DFT results

rubidium yttrium titanium oxide (RbYTiO₄) (I4mm, tetragonal) was studied in GW (G₀W₀@PBE), where its calculated smallest direct gap equals 4.684 eV.

lithium zinc antimonide (P6₃mc, hexagonal) (+2.4% uniaxial strain along [010], other dimensions held) was studied in AM05+U, where its calculated smallest direct gap equals 0.396 eV.

Within PBE+D3, Cd₆S₂SeTe₃ (Cm, monoclinic) (+2% biaxial strain in the (001) plane) is found to have a calculated smallest direct gap of 0.642 eV.

monoclinic sodium hydroxide was studied in PBE0@PBE, where its calculated smallest direct gap equals 5.572 eV.

Within HSE06@PBE, a sheet of Sn2CO2 (+6% biaxial strain in its plane) is found to have a calculated smallest direct gap of 1.982 eV.

Within PBE0@PBE, Cd₃S₂Se (P3m1, trigonal) is found to have a calculated smallest direct gap of 2.402 eV.

Within HSE06@PBE, rutile-type silica (+2.4% uniaxial strain along [110]) is found to have a calculated smallest direct gap of 6.935 eV. Experiment gives unstrained SiO2 (P42/mnm) an optical gap of 8.75 eV (single crystal, 290 K, optical absorption threshold).

Within PBE0, β-quartz germanium dioxide (P6₂22, hexagonal) is found to have a calculated smallest direct gap of 5.508 eV. In experiments on GeO2 (rutile, P42/mnm), the band gap is 4.6 eV (single crystal, spectroscopic ellipsometry).

Within rSCAN, CuAlSiSe4 (I-4) (+3% biaxial strain in the (001) plane, other dimensions held) is found to have a calculated smallest direct gap of 1.750 eV.

InGa4P5 (Imm2) was studied in PBE, where its calculated smallest direct gap equals 1.187 eV.

A 2D sheet of lead sulfide (on the lattice of PbSe) was studied in r²SCAN, where its calculated smallest direct gap equals 2.176 eV.

Within GW (G₀W₀@PBE), Ge₃SiO₈ (P2/m, monoclinic) is found to have a calculated smallest direct gap of 4.327 eV.

Within HSE06@PBE, sodium lithium sulfide (Na₅LiS₆) (Amm2, orthorhombic) (-2.25% biaxial strain in the (001) plane) is found to have a calculated smallest direct gap of 2.765 eV.

yttrium scandium gallium nitride (Y₃Sc₄GaN₈) (Pmmm, orthorhombic) was studied in HSE06, where its calculated smallest direct gap equals 1.145 eV.

Within HSE06, wurtzite AlAs (P63mc) is found to have a calculated smallest direct gap of 2.507 eV. In experiments on AlAs (phase not stated), the smallest direct gap is 3.05 eV (4 K).

Within HSE06@PBE, Cd₂Y₂KCsN₄ (I4̄2m, tetragonal) is found to have a calculated smallest direct gap of 2.065 eV.